{"compound": "ordered Si0.5Ge0.5", "space_group": "R-3m, rhombohedral", "system": "-2% uniaxial strain parallel to [11-20]", "observed": "Si0.5Ge0.5 (alloy, amorphous): optical gap = 1.45 eV (film, hydrogenated a-Si,Ge:H, about 50 at.% Ge, glow discharge, Tauc plot)", "method": "HSE03", "theoretical energy band gap [eV]": 0.65}
{"compound": "TiHf2NbO8", "space_group": "Pmmm, orthorhombic", "system": "+1.2% (100) biaxial strain", "method": "GGA-PBEsol", "largest single-site spin moment (m_max) [μB]": 0.261, "strain energy per atom [meV per atom]": 3.533, "average of the two in-plane principal stresses (tension taken as positive) [GPa]": 4.380}
{"compound": "ordered Cd0.25Zn0.75O", "space_group": "Pm, monoclinic", "system": "-1.5% (001) biaxial strain", "method": "r²SCAN", "remark": "doubtful: it includes the strain energy of another functional's geometry", "strain energy per atom [meV per atom]": -3.967}
{"compound": "cobalt aluminide (CoAl)", "space_group": "Pm-3m, cubic", "system": "at the lattice parameters of RuAl", "observed": "unstrained CoAl (Pm-3m): Young's modulus = 300 GPa", "method": "GGA-PBEsol", "density of states within about 0.2 eV of the Fermi energy [states/eV per atom]": 0.562, "average Fermi velocity [10⁵ m/s]": 2.461, "Hill-averaged shear modulus GH [GPa]": 69.28, "Young's modulus (Voigt–Reuss–Hill average) [GPa]": 166.0, "single-crystal elastic constant C11 [GPa]": 154.2, "single-crystal elastic constant C12 [GPa]": 60.41}
{"compound": "Na6NBi", "space_group": "P-6m2, hexagonal", "method": "PBE0", "theoretical minimum direct energy gap [eV]": 0.547}
{"compound": "KBa4Sb3O", "space_group": "I4/mcm, tetragonal", "system": "-2.25% (010) biaxial strain", "method": "SevenNet-l3i5 (machine-learned potential)", "strain energy per atom [meV per atom]": 4.919, "average of the two in-plane principal stresses (tension taken as positive) [GPa]": -0.951}
{"compound": "ordered SnS0.25Se1.75", "system": "two-dimensional crystal", "method": "GGA-PBE", "remark": "doubtful", "VBM depth below vacuum [eV]": 6.08}
{"compound": "selenium disulfide (SeS2)", "space_group": "C2, monoclinic", "system": "biaxially strained by +2% in the (010) plane, cell otherwise fixed", "method": "PBE+D3(BJ)", "ε(0)": 9.4}
{"compound": "PbHgTe2", "space_group": "R3m", "system": "+3.6% biaxial strain in the (0001) plane", "method": "revPBE+D3(BJ)", "theoretical energy band gap [eV]": 0.26}
{"compound": "ordered Ge0.375Si0.625", "space_group": "Amm2, orthorhombic", "system": "-0.8% uniaxial strain parallel to [010]", "method": "r²SCAN", "theoretical minimum direct energy gap [eV]": 0.783}
{"compound": "ZnIn4SiN6", "space_group": "Cm, monoclinic", "method": "SevenNet-0 (machine-learned potential)", "ΔEf [eV per atom]": -0.19}
{"compound": "anatase TiO2", "space_group": "I41/amd", "system": "-3% biaxial strain in the (100) plane", "observed": "unstrained TiO2 (anatase, I41/amd): highest zone-centre phonon = 639 cm⁻¹ (powder, Raman)", "method": "GGA-PBEsol", "remark": "without LO-TO splitting", "highest Γ-point phonon frequency [cm-1]": 688}
{"compound": "alpha-quartz-type GaAsO4", "space_group": "P3121", "system": "+0.8% biaxial strain in the (10-10) plane", "observed": "unstrained GaAsO4 (P3121): volume = 13.61 Å³/atom (173 K, diffraction)", "method": "GGA-PBEsol", "average volume per atom [A^3/atom]": 14.0}
{"compound": "Nb3TiO8", "space_group": "C222", "method": "SevenNet-0 (machine-learned potential)", "remark": "doubtful: it relaxed to a cell whose proportions differ from the given one's by over 8%; without LO-TO splitting", "highest Γ-point phonon frequency [cm-1]": 605}
{"compound": "Hf2MoTiO8", "space_group": "P-4m2", "method": "r²SCAN", "magnetic moment [μB/atom]": 0.16}
{"compound": "sodium cobalt oxide (NaCoO2)", "space_group": "Pmmn, orthorhombic", "method": "GGA-PBEsol", "remark": "doubtful", "magnetic moment [μB/atom]": 0.18}
{"compound": "Pb2SnSe3", "space_group": "I4/mmm, tetragonal", "system": "at 1 gigapascals", "method": "PET-OMat-S (machine-learned potential)", "average volume per atom [A^3/atom]": 28.7}
{"compound": "ZrTi2NbN4", "space_group": "Cmmm, orthorhombic", "method": "PET-MAD-S 1.6 (machine-learned potential)", "Hill-averaged shear modulus GH [GPa]": 128.7, "Young's modulus (Voigt–Reuss–Hill average) [GPa]": 328.0, "Poisson's ratio (Hill)": 0.275, "vL (polycrystal) [km s⁻¹]": 7.931, "isotropic aggregate VS [km s⁻¹]": 4.421, "Debye temperature from elastic wave velocities [K]": 667.4}
{"compound": "Pb2RuNbO6", "space_group": "P4/mcc, tetragonal", "method": "r²SCAN", "largest single-site spin moment (m_max) [μB]": 0.798}
{"compound": "YInN2", "space_group": "P3m1, trigonal", "method": "MACE-MPA-0 (machine-learned potential)", "Hill-averaged shear modulus GH [GPa]": 82.09, "Young's modulus (Voigt–Reuss–Hill average) [GPa]": 207.7, "single-crystal elastic constant C11 [GPa]": 277.5, "single-crystal elastic constant C12 [GPa]": 94.40, "single-crystal elastic constant C13 [GPa]": 75.90, "single-crystal elastic constant C33 [GPa]": 281.2}
{"compound": "VCr3Si4", "space_group": "R3, rhombohedral", "system": "+0.8% (0001) biaxial strain", "method": "PW91", "density of states within about 0.2 eV of the Fermi energy [states/eV per atom]": 0.960, "strain energy per atom [meV per atom]": 1.638, "average of the two in-plane principal stresses (tension taken as positive) [GPa]": 2.882}
{"compound": "CaAuGe", "space_group": "P-62m, hexagonal", "observed": "CaAuGe (Pnma): volume = 20.76 Å³/atom (diffraction)", "method": "r²SCAN", "average volume per atom [A^3/atom]": 20.9}
{"compound": "SrEuAl8", "space_group": "Cmmm, orthorhombic", "system": "-4.5% (001) biaxial strain", "method": "PET-OMat-S (machine-learned potential)", "strain energy per atom [meV per atom]": 34.34, "average of the two in-plane principal stresses (tension taken as positive) [GPa]": -5.802}
{"compound": "MoReSe4", "space_group": "P-6m2", "method": "LDA", "density of states within about 0.2 eV of the Fermi energy [states/eV per atom]": 0.621, "largest single-site spin moment (m_max) [μB]": 0.000}
{"compound": "t-tellurium", "system": "-1.5% uniaxial strain parallel to [1-100]", "observed": "unstrained Te (P3121): volume = 33.99 Å³/atom (diffraction)", "method": "PBE+D3(BJ)", "average volume per atom [A^3/atom]": 31.8}
{"compound": "PbLi6Sc", "space_group": "R-3m, rhombohedral", "system": "at the lattice parameters of NaLi6Sc", "method": "GGA-PBEsol", "density of states within about 0.2 eV of the Fermi energy [states/eV per atom]": 0.876}
{"compound": "Na2PtH6", "space_group": "Fm-3m, cubic", "method": "GW (G0W0@PBE)", "theoretical energy band gap [eV]": 5.78}
{"compound": "Pd2GeSi", "space_group": "P21", "system": "+3% biaxial strain in the (100) plane, other dimensions held", "method": "GGA-PBEsol", "mean nearest-neighbor separation [Å]": 2.515, "minimum first-shell distance around Pd [Å]": 2.478, "longest Pd–neighbour distance in the first coordination sphere [Å]": 3.365}
{"compound": "CsCl-type InLa", "space_group": "Pm-3m", "method": "r²SCAN", "single-crystal elastic constant C44 [GPa]": 39.95, "Poisson's ratio (Hill)": 0.311, "vL (polycrystal) [km s⁻¹]": 3.447, "isotropic aggregate VS [km s⁻¹]": 1.805, "Debye temperature from elastic wave velocities [K]": 191.3}
{"compound": "Ba4FeNiO8", "space_group": "Pc, monoclinic", "system": "+2.25% (001) biaxial strain", "method": "GGA-PBEsol", "largest single-site spin moment (m_max) [μB]": 2.922}
{"compound": "Zn6SSe3Te2", "space_group": "P3m1, trigonal", "system": "at 3 gigapascals", "method": "GLLB-SC", "me* [mₑ]": 0.13}
{"compound": "ordered Co2Ge0.5Si0.5", "space_group": "Pmc2_1, orthorhombic", "system": "ferromagnetic", "method": "GGA-PBEsol", "average volume per atom [A^3/atom]": 10.8}